crystal, symmetry, theory, ΔH_f [eV atom⁻¹], observed
orthorhombic Ca1 Ga1 Pd1, Pnma, r2SCAN, -0.77, -
defect chalcopyrite HgAl2S4, -, r2SCAN+rVV10, -0.99, -
cubic Be1 Pd1 Si1, F-43m, r2SCAN, -0.19, -
cubic Ga1 H6 Na1 Sr1, F-43m, r2SCAN+rVV10, -0.06, -
KCdPS4, I-4, r2SCAN+rVV10, -0.79, -
3R-MoSeS, R3m, r2SCAN+rVV10, -0.87, -
tetragonal Al2 Ti1 Zn1, I-4m2, r2SCAN, -0.29, "Al2 Ti1 Zn1 (alloy, Pm-3m): formation enthalpy -140 kJ/mol, or -0.3628 eV/atom (300 K, direct drop calorimetry)"
LiAsTe2, Cc, r2SCAN+rVV10, -0.42, -
cubic Ca3 Ga4 Pd4, I-43m, r2SCAN, -0.75, -
Pt2NiGe, I4/mcm, r2SCAN, -0.28, -
monoclinic Br6 In1 Sb1, C2, optB86b-vdW, -0.70, -
hexagonal Ac3 Bi2 Sb3 Zr1, P6_3/mcm, r2SCAN+rVV10, -1.17, -
orthorhombic Al1 Sr1 Zn1, Pnma, r2SCAN, -0.27, -
rhombohedral Nb1 O3 Rb1, R3m, PBEsol, -2.53, -
orthorhombic F2 Ge1 S1, Cmc2_1, r2SCAN+D4, -1.72, -
hexagonal Li1 N1 Ni1, P-6m2, PBEsol, -0.06, -
tetragonal Cu4 Rb1 Se3, P4/mmm, r2SCAN+rVV10, -0.45, -
tetragonal Ge1 Mg4 S5, I4, r2SCAN, -1.35, -
rhombohedral O6 Pb2 W1 Zn1, R3, r2SCAN, -1.79, -
tetragonal C2 Na2, I4_1/acd, r2SCAN, 0.11, formation enthalpy 17.18 kJ/mol (298 K)
rhombohedral Ba1 Cu2 Li3 Si2, R-3m, r2SCAN, -0.29, -
monoclinic Au2 Mg1 O4, C2/c, r2SCAN, -0.97, -
cubic Ga1 Nb6 Pb1, Pm-3, r2SCAN, -0.08, -
Tl2CdAs2Te5, R3m, r2SCANh, -0.17, -